| formula | symmetry | case | method | remark | result | experiment |
|---|---|---|---|---|---|---|
| Cu2ZnSiS4 | Pc | - | HSE06 | - | calculated largest Eg near the Fermi energy 3.050 eV; calculated energy separation between the highest filled and lowest empty states 3.050 eV | Cu2ZnSiS4 (orthorhombic, wurtzite-derived, Pmn21): band gap 3.25 eV |
| Mg2AgO6I | R3 | Cu_Ag, on 1 of 4 sublattice sites | HSE12s+SOC | - | calculated largest Eg near the Fermi energy 2.051 eV; calculated energy separation between the highest filled and lowest empty states 1.752 eV | - |
| monoclinic Cu2SiS3 | Cc | B substituting for Si, 1 in 6 | PBEsol | - | calculated largest Eg near the Fermi energy 1.332 eV; calculated energy separation between the highest filled and lowest empty states 0.000 eV | undoped Cu2SiS3 (Cc): band gap 2.56 eV (powder) |
| GeO2 | Ama2 | P substituting for O (site 2 of 3), 1 in 24 | HISS | - | calculated largest Eg near the Fermi energy 3.556 eV; calculated energy separation between the highest filled and lowest empty states 3.556 eV; net magnetic moment of the simulation cell (spin only) 1 μB; maximum local spin moment 0.498 μB | undoped GeO2 (rutile, P42/mnm): band gap 4.68 eV |
| Nb4Pt5Sn5 | P1 | - | PBEsol | - | calculated largest Eg near the Fermi energy 0.769 eV; calculated energy separation between the highest filled and lowest empty states 0.769 eV | - |
| CdHg2SeO6 | P-1 | - | HSE06 | - | calculated largest Eg near the Fermi energy 2.803 eV; calculated energy separation between the highest filled and lowest empty states 2.803 eV | - |
| Ga6Al2NP7 | Pm | V_Ga⁰ (site 4 of 6), calculated in a cell of 32 atoms | PBEsol | doubtful | calculated largest Eg near the Fermi energy 0.598 eV | - |
| Cd2GeAs4 | Pnma | Na substituting for Cd, 1 in 8 | HSE06 | - | calculated largest Eg near the Fermi energy 0.539 eV; calculated energy separation between the highest filled and lowest empty states 0.000 eV | - |
| GaI2 | C2 | - | PBEsol | - | calculated largest Eg near the Fermi energy 2.220 eV; calculated energy separation between the highest filled and lowest empty states 2.220 eV | - |
| MgSnP2O8 | C2/m | - | HSE06 | - | calculated largest Eg near the Fermi energy 4.941 eV; calculated energy separation between the highest filled and lowest empty states 4.941 eV | - |
| hexagonal InGaO3 | P63/mmc | Na substituting for In, 1 in 6 | HSE06 | - | calculated largest Eg near the Fermi energy 2.722 eV; net magnetic moment of the simulation cell (spin only) 2 μB; maximum local spin moment 0.269 μB | undoped InGaO3 (β-Ga2O3 type, C2/m): band gap 3.3 eV (approximate) |
| RbNa2Cu3P2 | R-3m | V_P⁰, calculated in a cell of 32 atoms | r2SCAN | - | calculated largest Eg near the Fermi energy 0.787 eV; calculated energy separation between the highest filled and lowest empty states 0.000 eV | - |
| NaScP2S6 | Fdd2 | - | TPSS | - | calculated largest Eg near the Fermi energy 2.805 eV; calculated energy separation between the highest filled and lowest empty states 2.805 eV | - |
| Mg4Sn3Ge3O16 | P3m1 | - | PBEsol+SOC | - | calculated largest Eg near the Fermi energy 2.351 eV; calculated energy separation between the highest filled and lowest empty states 2.351 eV | - |
| ZrSe2Br2 | C2/m | Hf_Zr, on 1 of 10 sublattice sites | HSE06+D3 | - | calculated largest Eg near the Fermi energy 2.048 eV; calculated energy separation between the highest filled and lowest empty states 2.048 eV | - |
| KZrSe2F | P21/m | S_Se (5-fold site), on 1 of 16 sublattice sites | M11 | - | calculated largest Eg near the Fermi energy 6.797 eV; calculated energy separation between the highest filled and lowest empty states 6.797 eV | - |
| sphalerite (ZnS) | - | Co_Zn, doped with 12.5% cobalt | PBEsol | doubtful | calculated largest Eg near the Fermi energy 0.526 eV | undoped ZnS (β, F-43m): band gap 3.6 eV (0 K) |
| MgMnHfSe4 | Imma | - | HSE06 | - | calculated largest Eg near the Fermi energy 0.858 eV; calculated energy separation between the highest filled and lowest empty states 0.858 eV; maximum local spin moment 4.576 μB | - |
| AsP | - | Pb_As in a sheet, on 1 of 16 sublattice sites | HSE06 | doubtful: a missing or small moment may come from starting with too little spin, or none | calculated largest Eg near the Fermi energy 1.768 eV; calculated energy separation between the highest filled and lowest empty states 0.000 eV | - |
| Sn6SiO8 | F-43m | Bi_Sn, doped with 16.7% bismuth | WC | - | calculated largest Eg near the Fermi energy 0.579 eV; calculated energy separation between the highest filled and lowest empty states 0.000 eV | - |
| RbTlBr3 | R-3 | Zn_Tl (site 1 of 2), on 1 of 6 sublattice sites | PBEsol | - | calculated largest Eg near the Fermi energy 1.146 eV; calculated energy separation between the highest filled and lowest empty states 0.000 eV | - |
| Ga8PAs6Sb | Pm | Sn_As (site 6 of 6), on 1 of 12 sublattice sites | HSE06 | - | calculated largest Eg near the Fermi energy 0.501 eV; calculated energy separation between the highest filled and lowest empty states 0.000 eV | - |
| Sb2Se2Te | R-3m | - | PBEsol | - | calculated largest Eg near the Fermi energy 0.321 eV; calculated energy separation between the highest filled and lowest empty states 0.321 eV | - |
| CaWO4 | C2/c | - | r²SCANh | - | calculated largest Eg near the Fermi energy 5.337 eV; calculated energy separation between the highest filled and lowest empty states 5.337 eV | - |
| Be2HgZn3Te6 | Cm | Bi_Te (site 6 of 6), on 1 of 18 sublattice sites | HSE06 | - | calculated largest Eg near the Fermi energy 1.382 eV; calculated energy separation between the highest filled and lowest empty states 0.000 eV | - |
| RbHSeO4 | P1 | F_O (site 5 of 12), doped with 4.17% fluorine | DD-PBE0 | doubtful | calculated largest Eg near the Fermi energy 5.087 eV | - |
| Ga2Al2TeSe3 | P3m1 | V_Al⁰ (site 2 of 4), calculated in a cell of 48 atoms | HSE06+D3(BJ) | - | calculated largest Eg near the Fermi energy 1.088 eV; calculated energy separation between the highest filled and lowest empty states 0.000 eV | - |
| cubic Sc2O3 | Ia-3 | W_Sc (site 1 of 2), on 1 of 16 sublattice sites | HSE06 | - | calculated largest Eg near the Fermi energy 3.077 eV; calculated energy separation between the highest filled and lowest empty states 2.285 eV; net magnetic moment of the simulation cell (spin only) 3 μB; maximum local spin moment 1.690 μB | undoped Sc2O3 (Ia-3): band gap 5.7 eV |
| Li2HfTeO6 | R3 | - | DSH | - | calculated largest Eg near the Fermi energy 6.567 eV; calculated energy separation between the highest filled and lowest empty states 6.567 eV | band gap 3.98 eV (powder) |
| GeSe2 | I-42d | Te_Se, on 1 of 32 sublattice sites | DD-r²SCANH | - | calculated largest Eg near the Fermi energy 2.822 eV; calculated energy separation between the highest filled and lowest empty states 2.822 eV | undoped GeSe2 (amorphous): optical gap 2.2 eV (optical absorption) |
| SrSnTeO6 | P312 | Nb_Sn, on 1 of 6 sublattice sites | HSE06 | - | calculated largest Eg near the Fermi energy 3.497 eV; calculated energy separation between the highest filled and lowest empty states 0.852 eV; net magnetic moment of the simulation cell (spin only) 1 μB; maximum local spin moment 0.623 μB | - |
| In4Ga3P6As | R3m | - | SOGGA11-X | - | calculated largest Eg near the Fermi energy 2.792 eV; calculated energy separation between the highest filled and lowest empty states 2.792 eV | - |